crystal & space group & system & method & remark & result & experiment \\
\hline
chalcopyrite AgInTe$_{2}$ & - & - & PBEsol & - & elastic constant C44 20.20 GPa; Poisson's ratio (Hill average) 0.353; longitudinal speed of sound in a polycrystal 3.257 km/s; transverse speed of sound in a polycrystal 1.552 km/s; elastic Debye temperature 162.0 K & longitudinal speed of sound = 3.159 km/s (diamond-like, ceramic, ultrasonic resonance interference), transverse speed of sound = 1.516 km/s (diamond-like, ceramic, ultrasonic resonance interference), Debye temperature = 155.9 K (extrapolated to 0 K) \\
SrFe2PbO6 & P4/mmm & - & PBEsol & - & density of states within about 0.2 eV of the Fermi level 0.223 states/eV per atom; spin polarisation near the Fermi level -20.61 %; largest spin moment on one atom 2.923 μB & - \\
hexagonal HfN & No. 194 & - & LDA & - & density of states within about 0.2 eV of the Fermi level 0.248 states/eV per atom & - \\
Ba2SrTi3O9 & Cmmm & -0.8% uniaxial strain along [100] & r2SCAN & - & theoretical band gap 2.19 eV & - \\
rhombohedral ScBiFe$_{2}$O$_{6}$ & No. 146 & - & SevenNet-l3i5 (machine-learned potential) & without LO-TO splitting & highest zone-center phonon frequency 624 cm⁻¹ & - \\
rhombohedral CuSnO$_{3}$ & No. 155 & - & PBEsol & - & density 6.800 g/cm³; mean distance to the nearest neighbour 2.029 Å; lattice constant a 5.227 Å; lattice constant c 14.26 Å; mean distance from the Cu site to its 6 nearest neighbours 2.113 Å & - \\
Ga5ScN6 & P3m1 & on the lattice of Ga5AlN6 & PBE & without LO-TO splitting & highest zone-center phonon frequency 748 cm⁻¹ & - \\
monoclinic AgSbO$_{2}$ & No. 12 & - & AM05 & - & formation energy -0.71 eV per atom & - \\
1T-HfS2 & P-3m1 & - & HSE06 & - & theoretical band gap 1.66 eV & band gap = 1.9 eV \\
tetragonal NaSr$_{2}$SiI & No. 99 & +2% axial strain in the [001] direction & PBEsol+D3(BJ) & - & lowest optical phonon at the zone centre (negative if imaginary) 39.54 cm⁻¹ & - \\
rhombohedral As$_{2}$SeTe$_{2}$ & No. 166 & - & PBE+D3(BJ) & - & lowest optical phonon at the zone centre (negative if imaginary) 56.18 cm⁻¹ & - \\
orthorhombic Bi$_{2}$FeAlO$_{6}$ & No. 25 & +2% biaxial strain in (001), no Poisson relaxation & rev-vdW-DF2 & not the ground state; doubtful & mean electron effective mass 2.50 electron masses & - \\
orthorhombic Sn$_{2}$Si$_{3}$CGe$_{4}$ & No. 44 & - & PBEsol & - & volume 21.2 Å³ per atom & - \\
orthorhombic Co$_{3}$Pd$_{3}$In$_{2}$Sb$_{2}$ & No. 25 & - & revPBE & - & theoretical band gap 0.00 eV & - \\
hexagonal WMoSe$_{4}$ & No. 187 & biaxially strained by +1.6% in the (0001) plane & LDA & - & hole mass (harmonic mean over directions) 0.787 m_e; energy relative to the unstrained cell 6.841 meV/atom; mean in-plane stress, positive in tension 3.651 GPa & - \\
monoclinic WNb$_{2}$VO$_{8}$ & No. 6 & - & LDA & - & theoretical band gap 0.00 eV & - \\
tetragonal Ba$_{2}$ZrSnO$_{6}$ & No. 123 & biaxially strained by +1.5% in the (100) plane & PBEsol & - & theoretical band gap 1.96 eV & unstrained BaZr0.5Sn0.5O3 (alloy, Pm-3m): band gap = 4.2 eV (UV-vis diffuse reflectance at room temperature) \\
rhombohedral Al$_{5}$PSb$_{4}$ & No. 160 & - & PBE & - & theoretical band gap 0.22 eV & - \\
orthorhombic ScInN$_{2}$ & No. 25 & - & MACE-MPA-0 (machine-learned potential) & - & bulk modulus 169 GPa & - \\
rhombohedral BaTiO$_{3}$ & - & +2% biaxial strain in (0001), no Poisson relaxation & revPBE & - & theoretical smallest direct gap 3.474 eV & unstrained BaTiO3 (tetragonal, P4mm): smallest direct gap = 3.13 eV (single crystal, 298 K, from k^2 extrapolation, optical absorption edge) \\
tetragonal Sr$_{2}$TiHfO$_{6}$ & No. 87 & - & SevenNet-0+D3(BJ) (machine-learned potential) & - & formation energy -3.39 eV per atom & - \\
monoclinic InGa$_{3}$N$_{2}$As$_{2}$ & No. 6 & at 12 GPa & PBE & - & density of states within about 0.2 eV of the Fermi level 0.109 states/eV per atom & - \\
In$_{2}$Ga$_{2}$SSe$_{3}$ & - & free-standing 2D crystal, -0.75% equibiaxial in-plane strain & PBE & doubtful & ionization potential 6.00 eV & - \\
YScIn2N4 & Cm & - & LDA & - & volume 12.4 Å³ per atom & - \\
trigonal ZrSiC$_{2}$ & No. 156 & - & PET-OMat-S (machine-learned potential) & - & formation energy -0.02 eV per atom & - \\
orthorhombic Zr$_{2}$TiVC$_{4}$ & No. 47 & +2% axial strain in the [100] direction & PBE & - & density of states within about 0.2 eV of the Fermi level 0.324 states/eV per atom; energy relative to the unstrained cell 5.503 meV/atom; uniaxial stress, positive in tension 7.709 GPa & - \\
In2Ga2N3As & R3m & - & PBEsol & - & formation energy -0.09 eV per atom & - \\
cubic CsPbF$_{3}$ & - & - & PBEsol & - & mean electron effective mass 0.41 electron masses & - \\
wurtzite CdS & - & shear strain of +4.5% between the [11-20] and [0001] directions & PBE+D3(BJ) & - & lowest optical phonon at the zone centre (negative if imaginary) 37.44 cm⁻¹ & - \\
rhombohedral Li$_{2}$BiNbO$_{6}$ & No. 148 & biaxially strained by -1% in the (0001) plane & r2SCAN & - & mean electron effective mass 0.66 electron masses & - \\
tetragonal LiPbN & No. 131 & - & PBE & - & density of states within about 0.2 eV of the Fermi level 0.236 states/eV per atom; shear modulus (Hill average) 13.42 GPa; Young's modulus (Hill average) 37.43 GPa; elastic constant C11 97.31 GPa; elastic constant C12 26.57 GPa; elastic constant C13 45.18 GPa & - \\
IrPd2Au3 & C2/m & -0.8% biaxial strain in the (100) plane & PBEsol & - & longest distance from Au to its first shell of neighbours 2.865 Å; strain normal to the (100) plane 0.975 % & - \\